Calculated properties

| Compound | Space group | Case | Method | Remark | Result | observed |
|---|---|---|---|---|---|---|
| In5AlAs4Sb2 | P3m1, #156 | - | PET-OMAD-S (machine-learned potential) | - | Hill-averaged shear modulus GH 22.69 GPa; modulus of elasticity (Hill average) 59.09 GPa; elastic stiffness coefficient c11 82.50 GPa; elastic stiffness coefficient c12 34.21 GPa; elastic stiffness coefficient c13 30.14 GPa; elastic stiffness coefficient c33 93.97 GPa | - |
| HfSe2 | R-3m | - | HSE06+D3(BJ) | - | calculated direct band gap 2.215 eV | HfSe2 (1T, P-3m1): smallest direct gap 2.02 eV (reflectivity) |
| In3PAs2 | I-4m2, #119 | - | GGA-PBEsol | - | volume 27.3 Å³ per atom | - |
| CdZn2SeTe2 | P3m1, #156 | - | PBEsol+U | - | volume 28.2 Å³ per atom | - |
| Co-V-Al compound CoVAl | I4mm, #107 | - | r²SCAN | - | volume 12.2 Å³ per atom | - |
| copper gallium bromide CuGaBr4 | I-4, #82 | - | r²SCAN | - | K0 10 GPa | - |
| chromium iron sulfide CrFe2S4 | Cm, #8 | - | r²SCAN | - | near-EF spin polarization 33.08 %; maximum atom-resolved spin moment 3.410 Bohr magnetons | - |
| strontium phosphide SrP | Fm-3m, #225 | - | WC | - | volume 28.7 Å³ per atom | SrP (P-62m): volume 28.14 Å³/atom (diffraction) |
| B2 NiHf | - | - | GGA-PBEsol | - | heat of formation -0.43 eV atom⁻¹ | NiHf (Cmcm): formation enthalpy -96.6 kJ/mol, or -0.5006 eV/atom (298 K, direct synthesis calorimetry) |
| Au-Sn-Bi compound Au2SnBi | P-6m2, #187 | ordered P-6m2 structure with 50% unlike-atom pairs | LDA | doubtful: it includes the strain energy of another functional's geometry | energy relative to the P3m1 ordering 0.182 meV atom⁻¹ | - |
| Fe4PdMn4 | I4/mmm | - | PBEsol+DMFT | - | maximum dynamically screened moment of a d shell in the paramagnetic state 3.528 Bohr magnetons; largest instantaneous d-shell magnetic moment 3.696 Bohr magnetons | - |
| Mg-Pt-Sn compound MgPtSn | F-43m, #216 | - | r2SCAN+rVV10 | - | heat of formation -0.74 eV atom⁻¹ | - |
| UPTe | I4/mmm | - | LDA | - | calculated VBM–CBM gap 0.00 eV | - |
| KBaBi | F-43m | - | CAM-B3LYP | - | Poisson's ratio (Hill) 0.267; isotropic aggregate VP 2.779 km s⁻¹; transverse wave speed cT in a polycrystalline solid 1.567 km s⁻¹; Debye characteristic temperature from elastic data 141.8 K | - |
| MnAg7 | I4/mmm | - | SevenNet-0 (machine-learned potential) | doubtful | K0 92 GPa | - |
| HfPbSi2O8 | P3, #143 | - | r²SCAN | - | calculated VBM–CBM gap 2.33 eV | - |